Calculated properties

We ran DFT-PBE on cubic HfMgO₃ (Pm3̄m) and found that its mean atomic volume is 13.5 Å3/atom. We ran rigid-ion Morse (force field) on pseudobrookite-type Ti₂MgO₅ (-1% biaxial strain in the (001) plane) and found that its mean atomic volume is 11.5 Å3/atom. In experiments on unstrained Ti2MgO5 (Cmcm), the volume is 11.37 Å³/atom (diffraction).